phonons alone in r2SCAN, at 300 K gives SrMg2Ag4 [I4/mmm] an electron mean free path λ at 300 K (r2SCAN, with any SOC correction) of 14.4 nm and a ρ_ph(300 K) from r2SCAN with any SOC correction of 11.05 μΩ·cm.

Measurements on NaBeSb (P63/mmc) find a density of 3.71 g/cm³ (Ni2In type, directly measured density). r2SCAN+rVV10 predicts that hexagonal NaBeSb [#194] has a ρ of 3.74 g cm⁻³, a ΔE vs. competing phases of 4 meV atom⁻¹ and an E_coh of 2.89 eV atom⁻¹.

r²SCAN gives tetragonal LiAgGa2Te4 [#82] a ρ of 5.22 g cm⁻³ and a ΔE vs. competing phases of -1 meV atom⁻¹.

HSE gives monoclinic Dy2Te4O11 [#15] an ε_s of 22.

r²SCAN gives Ag2GeSeS2 [Cc] a ρ of 5.11 g cm⁻³ and an E_coh of 3.28 eV atom⁻¹.

In experiments on Co2MnGe (Fm-3m), the formation enthalpy is -127 kJ/mol (give or take 0.031, at 298 K, by direct synthesis calorimetry). OFR2 gives Co2MnGe [Fm-3m] a formation energy per atom of -0.3 eV atom⁻¹.

GGA-PBEsol predicts that a cubic VIrBe4(111) slab [#216] has a surface formation energy of 2.9 J/m2.

DD-r2SCANH with spin-orbit coupling predicts that monoclinic Na2MgSnTe4 [#5] has a computed energy gap of 1.9 eV.

r2SCANh predicts that chalcopyrite BeSnAs2 [I-42d] has a net spin moment of 0.0 μ_B/atom.

Experiment gives YAgTe2 (P-421m) a density of 6.45 g/cm³ (tetragonal, AgGdTe2 type, X-ray). r2SCAN+rVV10 gives tetragonal YAgTe2 [#113] a ρ of 6.40 g cm⁻³, a ΔE vs. competing phases of 2 meV atom⁻¹ and an E_coh of 4.21 eV atom⁻¹.

phonons at Γ and the response to a field (r2SCAN+rVV10) predicts that orthorhombic La3GaTe6 [#36] has an AMSET input static dielectric constant ε_0 of 14.3 and an effective polar optical phonon energy of 20 meV.

r²SCAN gives monoclinic Sc3GeN2 [#11] (ISPIN = 1) a ρ of 4.32 g cm⁻³, an E_coh of 5.78 eV atom⁻¹ and a D(E_F) of 0.311 per eV per atom.